First-principles data

beta-GaAlO3 (#12) by HSE06@PBE -> theoretical lowest direct band-gap energy E_dir 4.843 eV [expt.: GaAlO3 (alloy, R-3c): band gap 6.45 eV (film, XPS energy-loss onset)]
CoCuAl5 (#8) by GGA-PBEsol -> N(E) within ~0.2 eV of E_F 0.369 states/eV per atom